Formula, Symmetry, Functional, Result, experimental value
WB, "Pnma, No. 62", GGA-PBE, shear modulus 141 GPa; E 371 GPa, "WB (β, orthorhombic Bf CrB-type, Cmcm): Young's modulus = 608 GPa"
LiMn₂CuN, "P4/mmm, No. 123", GGA-PBE, net magnetization 0.00 Bohr magnetons per atom, -
ordered In₀.₅Al₀.₅Se, "P-6m2, No. 187", r²SCAN, cell volume per atom 28.4 A^3/atom, -
Rb₂MnVCl₆, "Fm-3m, No. 225", GGA-PBE, highest magnetic moment on any atom 4.31 μB; magnetization 0.09 T; ferromagnetic stabilization energy relative to the lowest competing magnetic order -17 meV per magnetic atom, -
LiYTi₂O₆, "R3, No. 146", r²SCAN, D_calc 4.07 g cm⁻³; energy above the lowest-energy combination of other phases 23 meV/atom; E_coh per atom 6.55 eV/atom, -
LuSiH4Cl3, R-3, PBE0, calculated direct gap Eg^dir 7.37 eV; D_calc 2.29 g cm⁻³, -
LiAlSe₂, "I-42d, No. 122", r2SCANh, net magnetization 0.00 Bohr magnetons per atom, -
NaV₄O₁₀, "P2₁/c, No. 14", r2SCAN+U, cell volume per atom 12.7 A^3/atom, -
YMnOsO6, P312, r2SCAN+U, net magnetization 0.00 Bohr magnetons per atom, -
MnMoN2, Pca21, r²SCAN, formation energy from the elements -0.60 eV/atom, -
NaSbSeS, "Cc, No. 9", r²SCAN, D_calc 3.91 g cm⁻³; energy above the lowest-energy combination of other phases 25 meV/atom; E_coh per atom 3.03 eV/atom, -
CdGa₂GeN₄, "I-4, No. 82", r2SCANh, formation energy from the elements -0.31 eV/atom, -
NdAgAs₂, "P4/nmm, No. 129", GGA-PBE, D_calc 7.62 g cm⁻³; energy above the lowest-energy combination of other phases 6 meV/atom; D(EF) 0.24 per eV per atom, -
Bi2CuO2I3, C2221, r2SCAN+rVV10, formation energy from the elements -0.81 eV/atom, -
YOs₂B₃, "Cmcm, No. 63", r²SCAN, formation energy from the elements -0.47 eV/atom, -
Ni₃Pt, "R-3m, No. 166", r²SCAN, D_calc 12.92 g cm⁻³; energy above the lowest-energy combination of other phases 17 meV/atom; E_coh per atom 4.98 eV/atom; D(EF) 1.00 per eV per atom, -
Ta2Au, I4/mmm, GGA-PBE, calculated band gap 0.00 eV, -
Fe₈Ir₃Al, "Imm2, No. 44", r²SCAN, formation energy from the elements -0.25 eV/atom, -
AuGa₂Te₄, "I4/m, No. 87", r²SCAN, D_calc 6.57 g cm⁻³; energy above the lowest-energy combination of other phases 66 meV/atom; E_coh per atom 2.85 eV/atom; D(EF) 0.47 per eV per atom, -
Rb₂Nb₃Tc₃Te₆, "P-6, No. 174", GGA-PBEsol, calculated direct gap Eg^dir 0.62 eV, -
Ti₂AlB₆, "P6/mmm, No. 191", r²SCAN, cell volume per atom 8.5 A^3/atom, -
ScTeBr, Pmmn, r2SCAN+D4, vacuum level difference across the freestanding monolayer 0.00 eV; electron affinity (EA) of the free-standing layer 4.46 eV, -
CrS, "P4₂/mmc, No. 131", GGA-PBE, cell volume per atom 19.4 A^3/atom, CrS (P63/mmc): volume = 14.81 Å³/atom (diffraction)
YRe₄B₄, "P4₂/n, No. 86", r²SCAN, contribution of boron p states to the DOS at the Fermi energy 0.044 per eV per atom of any kind, -
cubic Ca₂Sn, -, Slack's formula on r2SCAN's elastic constants, phonon thermal conductivity at room temperature (Slack model) 12.9 W/(m·K), -
Na2CoF6, P42/mnm, r2SCAN+U, calculated band gap 2.35 eV, -
K₃BeH₅, "Pnma, No. 62", DD-RSH-CAM, calculated band gap 7.04 eV, -
Li₅Be₂Cd₃P₅, "C2, No. 5", r²SCAN, cell volume per atom 16.2 A^3/atom, -
Pd₃Cl₈, "C2/m, No. 12", r2SCAN+rVV10, cell volume per atom 24.0 A^3/atom, -
Li₃Ru₆Zn₂P₆, "I4/mmm, No. 139", "PBEsol, Reuss's bound at 300 K", Reuss-averaged bulk modulus at room temperature (PBEsol) 127.8 GPa, -
SbAs3O2S3, P21/m, r2SCAN+D4, cell volume per atom 23.1 A^3/atom, -
AlMoO₄, "P-42₁m, No. 113", r2SCAN+U, bulk modulus B0 240 GPa, -